Benchmark for C6H12N4O8Si (P-1)

Volume
- calculated, rVV10: 9.829 Å³/atom
- experiment: 10.42 Å³/atom (173 K, diffraction)